We ran PET-OMAD-S (machine-learned potential) on Zr3Pd4P4 [I-42m] and found that its volume is 17 Å^3/atom.
We ran PET-OMAD-S (machine-learned potential) on ordered Mg0.4Hg0.2Zn0.4Te [R3m] (at 0.5 GPa) and found that its volume is 31 Å^3/atom.
When Y2HfN3 [P-3m1] is calculated with PBEsol, the ΔHf is -1.9 eV/atom.
We ran r2SCAN on Cs2PbZnF6 [Fm-3m] and found that its effective mass of electrons is 0.86 m₀.
We ran PET-MAD-S 1.6 (machine-learned potential) on KTlSi [P-6m2] (remark: without LO-TO splitting) and found that its highest Γ-point phonon frequency is 268 cm-1.
When Hg3CdSe2Te2 [R3m] is calculated with PET-MAD-S 1.6 (machine-learned potential) (remark: without LO-TO splitting), the highest Γ-point phonon frequency is 165 cm-1.
We ran LAK on Ta3In [Cmmm] and found that its N(E) within ~0.2 eV of EF is 0.794 states/eV per atom and its average Fermi velocity is 3.996 10⁵ m/s.
When Pb6SSe5 [C2/m] (ε_biax = -0.5% in the (100) plane) is calculated with GFN1-xTB (tight binding) (remark: without LO-TO splitting), the highest Γ-point phonon frequency is 236 cm-1.
We ran PET-OMAD-S (machine-learned potential) on Hf2CSi [P63/mmc] and found that its bulk modulus B is 160 GPa.
When B2NP [Pmn21] (-0.75% uniaxial strain along [010]) is calculated with HSE06, the calculated minimum direct band gap is 1.738 eV.
We ran DD-r2SCANH+SOC on SrV2O6 [C2/m] (on the lattice of BaV2O6) and found that its calculated minimum direct band gap is 6.005 eV.
When Pd2Cl5F3 [Cm] ((001) in-plane biaxial strain of -3.6%, no out-of-plane cell relaxation) is calculated with CHGNet 0.3.0 (machine-learned potential), the elastic strain energy is 5.842 meV atom⁻¹ and the mean in-plane stress σ∥ (positive = tensile) is -1.361 GPa.
We ran rev-vdW-DF2 on r-BN [R3m] (-2% uniaxial strain along [11-20]) and found that its elastic strain energy is 9.761 meV atom⁻¹ and its uniaxial stress (tension positive) is -17.68 GPa.
We ran PET-OMat-S (machine-learned potential) on Pd5AgTe [P4/mmm] and found that its elastic constant C44 is 54.14 GPa, its Poisson's ratio (Hill) is 0.372, its longitudinal wave velocity of the polycrystalline aggregate is 4.080 km s⁻¹, its polycrystalline shear wave velocity is 1.842 km s⁻¹ and its θD^el is 237.8 K.
We ran LDA on ordered Si0.5Ge0.5S2 [I41/a] and found that its lowest optical phonon frequency at Γ (imaginary shown as negative) is 48.04 cm-1.
When rhombohedral elemental antimony (ε_biax = -0.5% in the (11-20) plane) is calculated with r2SCAN (remark: doubtful: the k-mesh, or the interpolation on it, may be too coarse), the N(E) within ~0.2 eV of EF is 0.052 states/eV per atom.
We ran OFR2 on MgY2ScC [P4/mmm] and found that its ΔHf is -0.4 eV/atom.
We ran r2SCAN on Mg2SnSiN4 [I-4] and found that its ΔHf is -0.9 eV/atom.
We ran PET-OMat-S (machine-learned potential) on ordered Sc0.25Ga0.5Al0.25N [P3m1] (ε_biax = -1.5% in the (0001) plane) and found that its volume is 12 Å^3/atom.
When ScCo2Sn [Fm-3m] (ε_biax = -1.5% in the (001) plane) is calculated with r2SCAN+SOC, the N(E) within ~0.2 eV of EF is 0.394 states/eV per atom, the highest spin moment of any atom is 0.867 Bohr magnetons and the maximum on-site orbital magnetic moment (absolute value) is 0.024 Bohr magnetons. In the lab, unstrained ScCo2Sn (Fm-3m) shows an ordered moment of 0.55 μB (for Co, magnetization at 5 K).
When Ti4Cr [I4/m] (ε_biax = +1.5% in the (001) plane) is calculated with BLYP, the N(E) within ~0.2 eV of EF is 1.460 states/eV per atom, the elastic strain energy is 4.290 meV atom⁻¹ and the mean in-plane stress σ∥ (positive = tensile) is 2.726 GPa.
When ZnPbF6 [R-3] is calculated with r2SCAN, the cell parameter along the c axis is 14.32 Å, the density is 5.804 g/cm3 and the mean nearest-neighbor separation is 2.022 Å. As measured, it has a = 5.21, c = 14.15 Å.
When ordered AlAs0.8Sb0.2 [Imm2] is calculated with r2SCAN+D3(BJ)-ATM, the volume is 24 Å^3/atom.
We ran PBEsol on HfPt5Al4 [P4/mmm] (remark: without LO-TO splitting) and found that its highest Γ-point phonon frequency is 356 cm-1.